Calculated properties

With DFT (PBEsol), we obtain for the (100) surface of Cd4HgTe5 in I-4 (20.5 Å film) a nearest-neighbor distance averaged over all atoms of 2.760 Å, a slab thickness d between the centres of the outermost atoms of 20.00 Å and a shortest interatomic distance of 2.649 Å.

With DFT (r2SCAN), we obtain for substitutional Sb (SbSi) in Si (1.85% Sb) a unit cell dimension a of 5.457 Å, a mean dopant–neighbour distance over the 4 closest atoms of 2.559 Å and a volume change per atom of 0.946 %.

With DFT (LDA), we obtain for Nb incorporated on the Ti sublattice (NbTi) (site 1 of 3) in Al2Ti5C3 MAX phase (1 in 20) an energy of substitution of 0.24 eV.

With DFT (PBEsol), we obtain for Ta incorporated on the vanadium sublattice (Ta_V) in rutile VO2 in P42/mnm (1 in 8) (remark: doubtful) an energy of substitution of -1.55 eV.

With optB88-vdW, we obtain for a neutral H interstitial in NbTi3O8 in Cmmm (24-atom cell) a density of states N(E) averaged over approximately EF ± 0.4 eV of 0.399 states/eV per atom.

With DFT (r2SCAN), we obtain for B incorporated on the C sublattice (BC) in Si2CGe in P-4m2 (12.5% B) a unit cell dimension a of 3.441 Å, a c-axis length of 5.133 Å, a mean dopant–neighbour distance over the 4 closest atoms of 2.058 Å and a volume change per atom of 0.790 %.

With DFT (PBEsol), we obtain for the (001) surface of B20 CoSi in P213 (8.8 Å film) a nearest-neighbor distance averaged over all atoms of 2.286 Å, a slab thickness d between the centres of the outermost atoms of 7.278 Å and a shortest interatomic distance of 2.263 Å.

Calculations on the (100) surface of HPbOBr in Pnma (3.6 Å film) with hybrid DFT (HSE06) yield a computed bandgap of 3.63 eV.

With PBEsol+D3(BJ), we obtain for a free-standing 2D crystal of Sb2SSeTe in Pm (1 layer) (remark: doubtful) an IP of 5.14 eV.

Calculations on a free-standing 2D crystal of ReSTe in R3m (1 layer) with LDA (VWN) yield a density of states N(E) averaged over approximately EF ± 0.2 eV of 0.738 states/eV per atom.

When Ni (A1 (fcc), Fm-3m) is measured, the work function is 5.01 eV (photoelectric emission). With WC, we obtain for the (0001) surface of hexagonal close-packed Ni (16.3 Å film) a vacuum work function of 5.21 eV.

Calculations on the (100) surface of TiZrSi2 in Pmn21 (3.7 Å film) with MACE-MPA-0 (machine-learned potential) yield a surface energy of 1.85 J/m².

In the lab, NbMnP (Pnma) shows a = 6.166, b = 3.533, c = 7.22 Å (orthorhombic Pnma, 9 K, Pnma setting, diffraction, on the paper's own axes). Calculations on NbMnP in Pnma with DFT (PBEsol) yield a unit cell dimension a of 6.090 Å, a lattice constant b of 3.577 Å, a c-axis length of 7.041 Å, a density of 7.745 g/cm^3, a nearest-neighbor distance averaged over all atoms of 2.371 Å and a shortest interatomic distance of 2.269 Å.

Calculations on antifluorite Be2B with DFT (r2SCAN) yield a density of states N(E) averaged over approximately EF ± 0.2 eV of 0.236 states/eV per atom and a ⟨vF⟩ of 10.21 10⁵ m/s.

Calculations on a neutral vacancy on the Zr sublattice (VZr) in rocksalt ZrN in Fm-3m (32-atom cell, N-rich) with DFT (PBEsol) yield a formation energy E_f of -0.33 eV.

With RPBE, we obtain for F incorporated on the O sublattice (FO) in cristobalite-type GeO2 in P41212 (1 in 16) (remark: doubtful: it includes the strain energy of another functional's geometry) an energy of substitution of 0.59 eV.

With DFT (PBE), we obtain for BiNa3O4 in P2/c (remark: doubtful) a low-frequency dielectric constant of 13.1.

Calculations on the (11-20) surface of PtNi in R-3m (6.7 Å film) with DFT (PBEsol) yield a density of states N(E) averaged over approximately EF ± 0.2 eV of 1.604 states/eV per atom, a spin polarization near the Fermi level of -54.52 % and a highest spin magnetic moment among all atomic sites of 0.848 μ_B.

With PET-OMat-S (machine-learned potential), we obtain for the (001) surface of ZrSi2 in Cmcm (5.5 Å film) a surface energy of 1.62 J/m².

In the lab, Al0.5In0.5P (alloy, F-43m) shows a smallest direct gap of 2.69 eV (film, 5 K). Calculations on the (11-20) surface of CuPt-ordered AlInP2 (8.1 Å film) with HSE06@PBE yield a computed direct band gap of 2.421 eV.

Calculations on a free-standing 2D crystal of GaInSe2 in P3m1 (1 layer) with DFT (LDA) yield a me* of 0.15 m_0.

Calculations on the (010) surface of Ga5As4Sb in Cm (6.1 Å film) with DFT (PBEsol) yield a nearest-neighbor distance averaged over all atoms of 2.465 Å, a slab thickness d between the centres of the outermost atoms of 4.850 Å and a shortest interatomic distance of 2.425 Å.

With PET-OMat-S+D3(BJ) (machine-learned potential), we obtain for Cd2Y2Cs2Te5Se in Amm2 a compression modulus of 24 GPa.

When SiC (F-43m) is measured, the longitudinal speed of sound is 11.2 km/s (cubic) and the Debye temperature is 1200 K (3C). When SiC (phase not stated) is measured, the transverse speed of sound is 7.43 km/s (ultrasonic). Calculations on zincblende SiC with MACE-MPA-0+D3(BJ) (machine-learned potential) yield a vL (polycrystal) of 11.64 km s⁻¹, an isotropic aggregate VS of 7.065 km s⁻¹ and a θD^el of 1067 K.

Calculations on a sheet of VCr3O4Br4 with DFT (PBE) (remark: doubtful) yield a magnetic moment per atom of 0.92 μ_B/atom.

Calculations on Bi substituting for Ni in Ni4TiSiO8 in F-43m (1 in 8) with HSEsol yield a computed maximum gap around the Fermi energy of 2.740 eV, a computed energy separation between the highest filled and lowest empty states of 0.353 eV, a M_tot per cell of 13 μ_B and a highest spin magnetic moment among all atomic sites of 1.698 μ_B.

As measured, CdO (Fm-3m) has a smallest direct gap of 2.26 eV (polycrystal, optical, degenerate n-type, annealed at 900 C, Burstein shifted, photocurrent spectroscopy). With HSE06+D3(BJ), we obtain for the (110) surface of zincblende CdO (10.8 Å film) a computed direct band gap of 1.497 eV.

Calculations on MgCdAl3GaO8 in R3m with DFT (PBEsol) yield a V/N of 10.3 A^3/atom.

With r2SCAN+rVV10, we obtain for a sheet of Y2GeI2 in R-3m (1 layer) a computed bandgap of 0.43 eV.

With DFT (r2SCAN), we obtain for the (0001) surface of trigonal Te (13.9 Å film) a nearest-neighbor distance averaged over all atoms of 2.738 Å, a slab thickness d between the centres of the outermost atoms of 11.10 Å and a shortest interatomic distance of 2.664 Å.

Calculations on the (11-20) surface of WTiC2 in R-3m (6.1 Å film) with DFT (PBEsol) yield a density of states N(E) averaged over approximately EF ± 0.2 eV of 0.438 states/eV per atom.

With WC, we obtain for the (0001) surface of beta-Ge3N4 in P63/m (6.2 Å film) an IP of 6.23 eV.